{"compound": "CoFe3P4", "space_group": "Pmc21, #26", "method": "DFT (r2SCAN)", "formation energy per atom [eV atom⁻¹]": -0.45}
{"compound": "TaHfB4", "space_group": "Immm, #71", "method": "DFT (r2SCAN)", "magnetization M [μ_B/atom]": 0.00}
{"compound": "HfOSe", "space_group": "P213, #198", "method": "r²SCAN+rVV10", "magnetization M [μ_B/atom]": 0.00}
{"compound": "Ni17Ca2", "space_group": "R-3m, #166", "method": "DFT (r2SCAN)", "largest site-resolved magnetic moment [μ_B]": 0.74, "saturation magnetic polarisation J_s [T]": 0.51, "modulus of the electron spin polarization P(E_F) [%]": 67, "energy gain of the FM state over the most stable alternative spin configuration [meV per magnetic atom]": 48}
{"compound": "SnInKS4", "space_group": "P21/m, #11", "method": "DFT (PBE)", "atomic volume [Å³/atom]": 27.7}
{"compound": "ThI2F2", "space_group": "R-3m, #166", "method": "r²SCAN+rVV10", "D_calc [g/cc]": 5.91, "decomposition energy ΔE_d (compound minus competing phases) [meV atom⁻¹]": 70, "atomisation energy per atom [eV atom⁻¹]": 5.06}
{"compound": "HgC2O2N2", "space_group": "Cmce, #64", "measured": "formation enthalpy = 268 kJ/mol, or 0.397 eV/atom (298 K, mercury fulminate)", "method": "DFT (r2SCAN)", "formation energy per atom [eV atom⁻¹]": 0.39}
{"compound": "TaFeMg2O6", "space_group": "R3, #146", "method": "r²SCAN+U", "atomic volume [Å³/atom]": 10.6}
{"compound": "Al2MgTe4", "space_group": "P-42m, #111", "method": "r²SCAN+rVV10", "atomic volume [Å³/atom]": 32.0}
{"compound": "NaCsS", "space_group": "P4/nmm, #129", "method": "DFT (r2SCAN)", "r2SCAN electronic dielectric constant": 3.61}
{"compound": "SnBr2", "space_group": "Pnma", "measured": "density = 4.92 g/cm³, cohesive energy = 2.71 eV per atom (heats of formation)", "method": "r²SCAN+rVV10", "D_calc [g/cc]": 4.49, "decomposition energy ΔE_d (compound minus competing phases) [meV atom⁻¹]": 43, "atomisation energy per atom [eV atom⁻¹]": 2.93}
{"compound": "CoSr2N2", "space_group": "I4/mmm, #139", "system": "double counting: following, kelvin: 600", "method": "PBEsol+DMFT at 600 K", "relative DMFT spectral weight of the magnetic ions at the poorer gap edge (taken as 0 for no gap or a gap set by a wide band) [%]": 61}
{"compound": "Bi3SrO4Cl3", "space_group": "I4mm, #107", "method": "HSE06+D3", "magnetization M [μ_B/atom]": 0.00}
{"compound": "Co4F15", "space_group": "P2/m, #10", "method": "r²SCAN+U", "remark": "the magnetic order is undecided", "magnetization M [μ_B/atom]": 0.00}
{"compound": "ErYbVO4", "space_group": "P-421m", "method": "r²SCAN+U", "D_calc [g/cc]": 8.77, "decomposition energy ΔE_d (compound minus competing phases) [meV atom⁻¹]": 87, "density of states at the Fermi level [per eV per atom]": 0.68}
{"compound": "Ge5Sb2Te5", "space_group": "Cm, #8", "method": "r²SCAN+D4", "computed E_g [eV]": 0.29}
{"compound": "CoSr2H5", "space_group": "P4/nmm, #129", "method": "DFT (PBE)", "D_calc [g/cc]": 3.82, "decomposition energy ΔE_d (compound minus competing phases) [meV atom⁻¹]": 23, "atomisation energy per atom [eV atom⁻¹]": 2.90}
{"compound": "Ni2ZrAl", "space_group": "Fm-3m", "method": "DFT (r2SCAN)", "shear modulus [GPa]": 35.9, "Young's modulus [GPa]": 100}
{"compound": "Ba2Mn2O5", "space_group": "Pbam", "method": "r²SCAN+U+rVV10", "magnetization M [μ_B/atom]": 0.00}
{"compound": "Ta2Sn2O3F8", "space_group": "P-1, #2", "method": "r²SCAN+rVV10", "atomic volume [Å³/atom]": 14.8}
{"compound": "Mn4MoSiB2", "space_group": "I4/mcm, #140", "method": "DFT (r2SCAN)", "magnetization M [μ_B/atom]": 0.00}
{"compound": "In2RuLi", "space_group": "Fm-3m, #225", "system": "compare: mixture", "method": "PBEsol against the same mixture", "PBEsol energy relative to the mixture of competing phases [meV atom⁻¹]": 45}
{"compound": "VRuRhZn", "space_group": "P4/nmm", "method": "PBEsol, Reuss's bound at 300 K", "Reuss-averaged bulk modulus at 300 K (PBEsol) [GPa]": 236}
{"compound": "dilithium tetraborate (Li2B4O7)", "space_group": "Imm2, #44", "measured": "Li2B4O7 (I41cd): volume = 8.85 Å³/atom (diffraction)", "method": "DFT (r2SCAN)", "atomic volume [Å³/atom]": 10.2}
{"compound": "PtHg2O4", "space_group": "Pbam, #55", "system": "spin polarisation off", "method": "r²SCAN+D4", "formation energy per atom [eV atom⁻¹]": -0.52}
{"compound": "Pd2MnLiO4", "space_group": "Cccm, #66", "method": "hybrid DFT (HSE06)", "magnetization M [μ_B/atom]": 0.00}
{"compound": "CdPbCs2F6", "space_group": "Fm-3m, #225", "method": "r²SCAN+rVV10", "magnetization M [μ_B/atom]": 0.00}
{"compound": "BeSrSiO4", "space_group": "I-4, #82", "method": "hybrid DFT (HSE06)", "computed smallest direct band-gap energy E_g,dir [eV]": 6.87}
{"compound": "Au4Mg5Sc", "space_group": "R-3m, #166", "method": "DFT (r2SCAN)", "bulk modulus [GPa]": 78}
{"compound": "V4Na2O11", "space_group": "C2/m, #12", "method": "r²SCAN+rVV10", "atomic volume [Å³/atom]": 11.8}
{"compound": "TiAlCsO4", "space_group": "C2/m, #12", "method": "r²SCAN+rVV10", "D_calc [g/cc]": 3.59, "decomposition energy ΔE_d (compound minus competing phases) [meV atom⁻¹]": 11, "atomisation energy per atom [eV atom⁻¹]": 6.07}
{"compound": "ScB2C", "space_group": "Pbam, #55", "method": "DFT (PBE)", "shear modulus [GPa]": 155, "Young's modulus [GPa]": 367}